When an aluminum dopant on a lead site (Al_Pb) (next to 2 S and 4 Te) in Pb₆SSeTe₄ [P1] (1 out of 18) is calculated with r2SCAN+rVV10 (remark: doubtful), the ΔE_sub is 0.27 eV. When the (100) hafnium(IV) oxide surface [Pmn2₁] (8.5 Å thick film) is calculated with HSE, the E_vac − E_CBM is 1.70 eV. In the lab, HfO2 (phase not stated) shows an electron affinity of 2.7 eV. We ran PET-OMat-S (machine-learned potential) on Pd₂LaMg₂ [I4/mmm] and found that its VRH shear modulus G is 15.40 GPa, its aggregate Young's modulus Y (VRH) is 42.94 GPa, its elastic stiffness c11 is 79.18 GPa, its elastic stiffness c12 is 60.15 GPa, its elastic stiffness c13 is 56.72 GPa and its elastic stiffness c33 is 108.7 GPa. We ran LDA on Hg substituting for Al in CoAl2S4 [I41/amd] (1 in 8) (remark: not the ground state; doubtful: it includes the strain energy of another functional's geometry) and found that its ΔE_sub is 3.32 eV. When Sr substituting for K in KHgC2N2I [Cmcm] (1 in 6) is calculated with HSE (remark: doubtful), the ΔE_sub is -0.13 eV. We ran r²SCAN on a neutral missing zirconium atom (v_Zr) in C15 Fe₂Zr [Fd3̄m] (24-atom supercell, Fe-rich conditions) and found that its E_form is 2.69 eV. When a niobium dopant on a zirconium site (Nb_Zr) in Ni₄ZrP₂ [P4₂/mnm] (1 out of 4) is calculated with r²SCAN (remark: doubtful: the average over energy may be far from the value at the Fermi level itself, and can even change the other way), the density of states within about 0.4 eV of the Fermi energy is 0.681 states/eV per atom. We ran vdW-DF2 on Al₃Zn₂LiNi₃Sc₃ [Imm2] and found that its cell volume per atom is 15.7 A^3/atom. We ran PBEsol+SOC on Te substituting for Bi in SrCuBi [P-6m2] (1 in 8) and found that its density of states within about 0.4 eV of the Fermi energy is 0.311 states/eV per atom. We ran r²SCAN on AuBa₂O₂Br [R3̄m] and found that its E_form is -2.24 eV/atom. When the (11-20) surface of MgScS2 [R-3m] (9.0 Å film) is calculated with r²SCAN, the density of states within about 0.2 eV of the Fermi energy is 0.545 states/eV per atom. When TaCo3 [I4/mmm] is calculated with PET-OMat-S (machine-learned potential), the cell volume per atom is 12.2 A^3/atom. As measured, TaCo3 (Pm-3m) has a volume of 12.36 Å³/atom (diffraction). When a 2D sheet of UO₂Br is calculated with PBEsol+U+D4, the largest local magnetic moment (spin contribution) is 0.845 μ_B. When the (100) PdCo₃ surface [I4/mmm] (7.2 Å thick film) is calculated with HSE (remark: doubtful: the run may have ended in a false, metastable or unconverged electronic or spin state), the work function Φ is 4.29 eV. We ran r²SCAN on a neutral N interstitial in SrCaSi [P31m] (27-atom cell) (remark: doubtful) and found that its total magnetic moment per cell is 0.493 μ_B and its largest local magnetic moment (spin contribution) is 0.021 μ_B. When CuAg₃ [P4/nmm] is calculated with LDA (remark: doubtful: it includes the strain energy of another functional's geometry), the E_form is 0.06 eV/atom. We ran LDA on an antimony dopant on a selenium site (Sb_Se) (site 2 of 3) in In₂ZnSSe₃ [P1] (1 out of 15) and found that its total magnetic moment per cell is 0.999 μ_B and its largest local magnetic moment (spin contribution) is 0.606 μ_B. We ran rMS-RPBEl on SnCu₃ [Pm3̄m] and found that its density of states within about 0.2 eV of the Fermi energy is 0.274 states/eV per atom and its average Fermi velocity is 11.06 10⁵ m/s. We ran PET-OMAD-S (machine-learned potential) on ZnZr₂HfP [Cmc2₁] and found that its bulk modulus B_0 is 111 GPa. When a neutral missing aluminum atom (v_Al) (next to 2 Rh and 6 Ru) in Al₃RhRu₂ [P3̄m1] (relative to the pure elements, supercell of 36 atoms) is calculated with TM (remark: doubtful: it includes the strain energy of another functional's geometry), the E_form is 4.78 eV. When CaYLuO4 [Cmc21] is calculated with mBEEF (remark: doubtful: it includes the strain energy of another functional's geometry), the E_form is -3.63 eV/atom. When Ti4SiC2Sb [P-6m2] is calculated with HSE, the theoretical band gap is 0.00 eV. We ran HSE06+D3(BJ) on P substituting for S (site 2 of 3) in TaSnS3Se [P3m1] (1 in 12) and found that its density of states within about 0.4 eV of the Fermi energy is 0.283 states/eV per atom. We ran PET-OMat-S (machine-learned potential) on MnTi₂F₉ [P3̄m1] and found that its VRH shear modulus G is 34.38 GPa, its aggregate Young's modulus Y (VRH) is 90.43 GPa, its elastic stiffness c11 is 129.3 GPa, its elastic stiffness c12 is 43.67 GPa, its elastic stiffness c13 is 69.94 GPa and its elastic stiffness c33 is 107.7 GPa. When Cu4Ga3AlO8 [P2/m] is calculated with HISS, the theoretical max. energy gap near E_F is 3.707 eV and the theoretical HOMO-LUMO energy gap ΔE_HL is 3.707 eV. We ran EV93 on Cs2Cd2OSe2 [C2/m] and found that its ⟨ε_∞⟩ is 4.516 and its static refractive index n(0) averaged over directions is 2.125. We ran rMS-RPBEl on the (100) surface of Mo2RhNi [I4/mmm] (5.6 Å film) and found that its work function Φ is 4.22 eV. We ran rev-vdW-DF2 on a 2D sheet of SnGeSb₄Te₈ [C2/m] (thickness 1 layer) and found that its hole effective mass m_h* harmonically averaged over directions is 0.371 m₀. We ran LDA on a bromine dopant on a phosphorus site (Br_P) in Y₆SbP₂Se₃ [P1̄] (1 out of 6) and found that its density of states within about 0.4 eV of the Fermi energy is 0.377 states/eV per atom. We ran HSE on a zirconium dopant on a titanium site (Zr_Ti) (site 1 of 2) in Mo₃NbTi₂N₆ [R3] (1 out of 8) and found that its ΔE_sub is 0.71 eV. When Al5GaN5P [R3] is calculated with B1WC, the E_onset (α = 10 μm⁻¹) is 4.736 eV, the 589 nm reflectivity is 15.78 %, the refractive index n (λ = 589 nm) is 2.318, the imaginary refractive index (589 nm) is 0.000, the refractive index n (λ = 193 nm) is 2.817 and the imaginary refractive index (193 nm) is 0.863. When the (112̄0) V₂Ti₂C₃N surface [R3̄m] (4.4 Å thick film) is calculated with r²SCAN, the mean nearest-neighbour (NN) spacing is 2.026 Å, the extent of the slab's atomic coordinates along the surface normal is 3.073 Å and the shortest interatomic distance is 1.940 Å.